PBE0@PBE predicts that an isolated sheet of GeSb₂SeTe₃ (uniaxial strain of +3.6% in the sheet plane, transverse to the shortest primitive vector) has a calculated band gap of 1.33 eV.
When Al0.25Ga0.75N (alloy, amorphous) is measured, the optical gap is 4.1 eV (film, from transmission cutoff near 300 nm, UV-visible transmission). PBE0@PBE predicts that Ga3AlN4 [P3m1] (+3.6% shear strain between [0001] and [1-100]) has a calculated band gap of 4.09 eV.
Experimentally, unstrained PbCl2 (orthorhombic, Pnma) has a band gap of 4.86 eV (5 K, from n=1 and n=2 excitons, assumed hydrogenic, exciton series). WC gives cotunnite (PbCl₂) (+3.6% (010) biaxial strain) (remark: doubtful: the k-points may have missed a band edge, or a crossing of bands) a calculated band gap of 3.81 eV.
r2SCAN gives In₂NBr [P-6m2, hexagonal] a calculated band gap of 0.00 eV.
Measurements on Sr2NiWO6 (I4/m) find a band gap of 3.17 eV (powder, diffuse reflectance). SCAN gives Sr₂NiWO₆ [P4/mcc, tetragonal] (remark: not the ground state) a calculated band gap of 0.00 eV.
Measurements on Ba2ZrTiO6 (alloy, Pm-3m) at ambient pressure find a band gap of 3.3 eV (diffuse reflectance). HSE06 predicts that Ba₂ZrTiO₆ [Fm-3m, cubic] (pressurized to 5 GPa) has a calculated band gap of 3.90 eV.
HSE06@PBE predicts that Si₂GeO₆ [C222, orthorhombic] (-0.8% [100] uniaxial strain) has a calculated band gap of 6.40 eV.
PBEsol predicts that AuCuSn₂ [P-3m1, trigonal] (under biaxial strain of +3% in the (10-10) plane, other dimensions fixed) has a calculated band gap of 0.00 eV.
B3LYP gives TaSbO₅ [I4mm, tetragonal] a calculated band gap of 3.99 eV.
As measured, LaPtGe (I41md) has a band gap of 0 eV (a metal, no gap). PBE gives LaPtGe [I4₁md, tetragonal] a calculated band gap of 0.00 eV.
PBE predicts that KScZr₂O₆ [Pmm2, orthorhombic] has a calculated band gap of 3.66 eV.
PBE gives CoNiSi4 [C2/m] (+3% biaxial strain in the (001) plane) a calculated band gap of 0.00 eV.
HSE06@PBE predicts that ordered Ge₀.₂₅Si₀.₇₅O₂ [C2, monoclinic] (-1% (001) biaxial strain) has a calculated band gap of 6.61 eV.
HSEsol predicts that PbZrN2 [P3m1] has a calculated band gap of 1.53 eV.
PBE0@PBE gives YInGa2N4 [I-4] a calculated band gap of 3.02 eV.
HSE06@PBE predicts that In4Ga4S3Se5 [P3m1] (+6.75% shear strain between [1-100] and [0001]) (remark: doubtful: the cell's symmetry or starting geometry may have kept it from a lower structure) has a calculated band gap of 1.19 eV.
Measurements on unstrained ZrNCl (R-3m) find a band gap of 2.5 eV. HSE06 predicts that beta-ZrNCl (under biaxial strain of -4.5% in the (0001) plane, other dimensions fixed) has a calculated band gap of 2.73 eV.
HSE06 predicts that GaAlNP [P3m1] (+1% biaxial strain in the (0001) plane) has a calculated band gap of 0.17 eV.
PBEsol predicts that Na₂VMoO₄ [C2/m, monoclinic] (remark: doubtful) has a calculated band gap of 0.00 eV.
r2SCAN predicts that Ni₃CuBi₂ [P-6m2, hexagonal] has a calculated band gap of 0.00 eV.
r2SCAN predicts that In₆P₃As₂Sb [P-4m2, tetragonal] has a calculated band gap of 0.25 eV.
LDA predicts that MnFeCo₃Ni₃ [P-4m2, tetragonal] (+3.6% (001) biaxial strain) has a calculated band gap of 0.00 eV.
PBE gives Ti₂W₂AlC₃ [P3m1, trigonal] (-2% [0001] uniaxial strain) a calculated band gap of 0.00 eV.
PBE gives SnGe3Si2N8 [Imm2] (+2% biaxial strain in the (001) plane, other dimensions held) a calculated band gap of 1.76 eV.